Computed values

crystal  space group  case  method  remark  result  lab value
cubic cesium tin trichloride  -  -  r2SCAN meta-GGA  -  calculated smallest direct gap 1.025 eV  band gap = 2.83 eV (cubic perovskite, powder, 300 K, UV-visible diffuse reflectance)
RuNi2Si6  Immm  -  DFT (PBEsol)  -  formation energy -0.46 eV per atom  -
VTiCN  R3m  +1% uniaxial strain along [1-100]  PET-OMat-S (machine-learned potential)  -  volume 9.5 Å³ per atom  -
4H-silicon carbide  -  at 2.5 GPa  GFN1-xTB (tight binding)  without LO-TO splitting  highest zone-center phonon 772 cm⁻¹  SiC (3-layer polytype, F-43m) at ambient pressure: highest zone-centre phonon = 795 cm⁻¹ (Raman)
cubic elpasolite K2NaCrF6  -  -  r2SCAN meta-GGA  -  largest spin moment on one atom 2.860 μB  -
Ti2MnFe  P4/mmm  +1.5% biaxial strain in the (001) plane  CHGNet 0.3.0 (machine-learned potential)  -  lowest optical phonon at the zone centre (negative if imaginary) 123.2 cm⁻¹  -
CSi3  P3m1  -  DFT-LDA  -  volume 14.3 Å³ per atom  -
Y2GaVO7  Cm  -0.75% uniaxial strain along [010]  DFT (PBEsol)  doubtful  hole mass (harmonic mean over directions) 4.059 m_e  -
Al2ScN3  P3m1  on the lattice of Al2GaN3  DFT (PBEsol)  -  lowest optical phonon at the zone centre (negative if imaginary) 62.12 cm⁻¹; mean electronic relative permittivity 5.495; long-wavelength refractive index (mean over directions) 2.344; birefringence (extraordinary less ordinary index) -0.025  -
HgSn2Zn3O6  Pmm2  at 6 GPa  vdW-DF  doubtful  density of states within about 0.4 eV of the Fermi level 0.093 states/eV per atom  -
Pb3SiGe4  P3m1  -0.75% uniaxial strain along [1-100]  DFT (PBEsol)  -  mean transverse strain 0.193 %  -
rock-salt LiCl  Fm-3m  at 3 GPa  RPBE  -  hole mass (harmonic mean over directions) 1.280 m_e  -
CdSnO2  P4/mmm  -  DFT (PBE)  -  volume 15.2 Å³ per atom  -
Zn2SbBr  P3m1  on the lattice of Zn2AsBr  LAK  -  density of states within about 0.2 eV of the Fermi level 0.145 states/eV per atom  -
Li6CS  P-6m2  -  DFT (PBE)  -  formation energy -0.31 eV per atom  -
KBiHf2O6  Amm2  at 15 GPa  DFT (PBEsol)  -  volume 12.8 Å³ per atom  -
rock-salt niobium monocarbide  -  -  DFT (PBEsol)  -  formation energy -0.63 eV per atom  formation enthalpy = -33.2 kcal/mol (298 K)
chromium niobate  Cmmm  spins ferromagnetic  DFT (PBE)  -  volume 11.0 Å³ per atom  -
Mo8N5  P-4m2  -  PET-OMat-S (machine-learned potential)  without LO-TO splitting  highest zone-center phonon 644 cm⁻¹  -
In7P4As2Sb  Cm  -  DFT (PBEsol)  -  calculated band gap 0.00 eV  -
InAlO3  Cm  -  SevenNet-l3i5 (machine-learned potential)  -  bulk modulus 158 GPa  -
Tl3BiSe3  R3m  -  DFT (PBE)  -  hole mass (harmonic mean over directions) 0.886 m_e  -
SrMgSe2  R-3m  +1.5% biaxial strain in the (0001) plane  DFT (PBEsol)  -  calculated band gap 2.04 eV  -
Li2AgPb  F-43m  -  rev-vdW-DF2  -  formation energy -0.25 eV per atom  -
YInN2  R-3m  -  PET-OMAD-S+D3(BJ) (machine-learned potential)  -  formation energy -1.00 eV per atom  -
Nb2AsP  Imm2  +1.8% shear strain between [100] and [010]  DFT (PBE)  -  energy relative to the unstrained cell 2.971 meV/atom; shear stress 3.142 GPa  -
In3GaO6  R3  -2.4% biaxial strain in the (0001) plane  SCAN  doubtful  hole mass (harmonic mean over directions) 2.402 m_e  -
LuTaO4  P-4m2  at 5 GPa  DFT (PBE)  -  calculated smallest direct gap 2.702 eV  -
GaAlN2  P3m1  -0.75% biaxial strain in the (11-20) plane  r2SCAN meta-GGA  -  volume 10.8 Å³ per atom  -
BiSbSeTe2  -  two-dimensional crystal, +1.5% biaxial strain in its plane  DFT (PBE)  doubtful  ionization energy 5.38 eV  -
cobalt blue (CoAl2O4)  -  -  DFT-LDA  -  volume 9.2 Å³ per atom  -
aluminum antimonide  F-43m  -  DFT (PBE)  -  shear modulus (Hill average) 28.75 GPa; Young's modulus (Hill average) 72.24 GPa; elastic constant C11 76.47 GPa; elastic constant C12 35.93 GPa; elastic constant C44 36.33 GPa  shear modulus = 31.9 GPa, Young's modulus = 83 GPa (polycrystal, 298 K), C11 = 89.4 GPa (300 K), C12 = 44.3 GPa (300 K), C44 = 41.55 GPa (sphalerite, 300 K, ultrasonic wave propagation)